{"formula": "ZrSe", "sg": "P63/mmc", "xc": "PBEsol", "volume [Å³/atom]": 19.3}
{"formula": "RuAsP", "sg": "Pmn21", "xc": "PBE", "remark": "without LO-TO splitting", "highest zone-center phonon frequency [cm-1]": 438}
{"formula": "ordered PbS₀.₅Se₀.₅", "sg": "No. 166", "case": "-0.75% (0001) biaxial strain", "xc": "PET-MAD-S 1.6 (machine-learned potential)", "lowest optical phonon at the zone centre (negative if imaginary) [cm⁻¹]": 46.44}
{"formula": "ZnCd₂Hg₃S₃Te₃", "sg": "No. 8", "xc": "r2SCAN", "lattice constant a [Å]": 7.569, "lattice constant b [Å]": 13.13, "lattice constant c [Å]": 7.511, "density [g/cm³]": 6.474, "mean distance to the nearest neighbour [Å]": 2.541, "β of the conventional cell [°]": 109.6}
{"formula": "ordered W₀.₂₅Mo₀.₇₅O₃", "sg": "No. 6", "case": "+1.5% (001) biaxial strain", "xc": "r²SCAN+rVV10", "calculated band gap [eV]": 1.94}
{"formula": "intermetallic NaCd₃", "sg": "No. 221", "xc": "PBEsol", "lowest optical phonon at the zone centre (negative if imaginary) [cm⁻¹]": 71.00}
{"formula": "calcium titanium tin oxide (Ca₂TiSnO₆)", "sg": "No. 123", "xc": "PET-OMat-S (machine-learned potential)", "volume [Å³/atom]": 12.6}
{"formula": "MgGeO₃", "sg": "No. 8", "case": "-0.5% [100] uniaxial strain", "xc": "r2SCAN", "calculated smallest direct gap [eV]": 0.898, "lab value": "unstrained MgGeO3 (Pbca): optical gap 5.68 eV (polycrystal, 295 K, diffuse reflectance)"}
{"formula": "alpha-CsPbI3", "sg": "Pm-3m", "case": "at 2 GPa", "xc": "PBEsol", "remark": "without LO-TO splitting", "highest zone-center phonon frequency [cm-1]": 113}
{"formula": "manganese iron boride (MnFe₇B₄)", "sg": "No. 35", "xc": "PBEsol", "net magnetic moment [μB/atom]": 0.98}
{"formula": "GeTiCSn", "sg": "No. 25", "xc": "MACE-MPA-0 (machine-learned potential)", "remark": "doubtful: it relaxed to a cell whose proportions differ from the given one's by over 8%", "shear modulus (Hill average) [GPa]": 20.83, "Young's modulus (Hill average) [GPa]": 56.72, "Poisson's ratio (Hill average)": 0.362, "longitudinal speed of sound in a polycrystal [km/s]": 4.248, "transverse speed of sound in a polycrystal [km/s]": 1.977, "elastic Debye temperature [K]": 246.0}
{"formula": "Co2NiSn2S2", "sg": "C2/m", "case": "-2.25% biaxial strain in the (001) plane, other dimensions held", "xc": "PBE", "net magnetic moment [μB/atom]": 0.14}
{"formula": "tantalum vanadium nitride (TaVN₂)", "sg": "No. 174", "xc": "PET-OMAD-S (machine-learned potential)", "bulk modulus [GPa]": 282}
{"formula": "IrCo", "sg": "R-3m", "xc": "r2SCAN", "density of states within about 0.4 eV of the Fermi level [states/eV per atom]": 1.044, "largest spin moment on one atom [μB]": 1.876}
{"formula": "ordered Hf₀.₂₅Ti₀.₇₅Si", "sg": "No. 6", "xc": "LDA", "volume [Å³/atom]": 14.8}
{"formula": "KAsF6", "sg": "R-3", "xc": "HSE06@PBE", "calculated smallest direct gap [eV]": 7.728}
{"formula": "SnSiO4", "sg": "C2", "xc": "MS2", "mean electron effective mass [m_e]": 0.62}
{"formula": "indium gallium nitride (InGa₂N₃)", "sg": "No. 146", "case": "-2.4% (0001) biaxial strain", "xc": "PBE", "volume [Å³/atom]": 12.7}
{"formula": "Ga3AlAs4", "sg": "I-42m", "case": "+3% uniaxial strain along [100]", "xc": "SCAN", "hole mass (harmonic mean over directions) [m_e]": 0.127}
{"formula": "strontium titanium tin oxide (Sr₃Ti₂SnO₉)", "sg": "No. 123", "xc": "HSE06", "calculated band gap [eV]": 3.28}
{"formula": "ordered Ba₀.₅Sr₀.₅O", "sg": "No. 123", "xc": "rigid-ion Morse (force field)", "volume [Å³/atom]": 19.0}
{"formula": "aluminum scandium nitride (AlSc₂N₃)", "sg": "No. 164", "xc": "LDA", "hole mass (harmonic mean over directions) [m_e]": 0.434}
{"formula": "zinc hafnium tin oxide (Zn₂HfSnO₆)", "sg": "No. 146", "xc": "PBEsol", "hole mass (harmonic mean over directions) [m_e]": 2.909}
{"formula": "gold iodide (AuI)", "sg": "No. 138", "case": "+4.5% (001) biaxial strain", "xc": "PBE0", "calculated band gap [eV]": 3.03}